First-principles data

BaLaNi2O6 (P4/mmm); AM05 (remark: doubtful: it includes the strain energy of another functional's geometry); formation energy: -1.9 eV/atom
Cu₂SnS₃ (Cc, No. 9), +1% biaxial strain parallel to (001); AM05; calculated electronic band gap: 0.0 eV
Mg2CdZnO4 (Pm); DFT (r2SCAN) (remark: doubtful: it includes the strain energy of another functional's geometry); formation energy: -2.2 eV/atom
Ga₂AlN₃ (P3m1, No. 156), +0.8% [0001] uniaxial strain; DFT (r2SCAN); calculated electronic band gap: 2.9 eV [experiment: Ga2AlN3 (alloy, P63mc): band gap = 4.09 eV (film, photoluminescence peak)]
rock salt ScN; DFT (r2SCAN); V/N: 11 Å3/atom [experiment: volume = 11.46 Å³/atom (diffraction)]
columbite TiO₂, 6 GPa; MACE-MPA-0 (machine-learned potential); V/N: 10 Å3/atom [experiment: TiO2 (P42/mnm) at ambient pressure: volume = 10.40 Å³/atom (diffraction)]
GeH₄ (Cmcm, No. 63); DFT-PBE; D(E) averaged from about 0.2 eV below to about 0.2 eV above EF: 0.135 states/eV per atom
pyrite PtP₂, -1.5% biaxial strain parallel to (001); DFT-PBEsol; V/N: 15 Å3/atom [experiment: unstrained PtP2 (Pa-3): volume = 15.40 Å³/atom (diffraction)]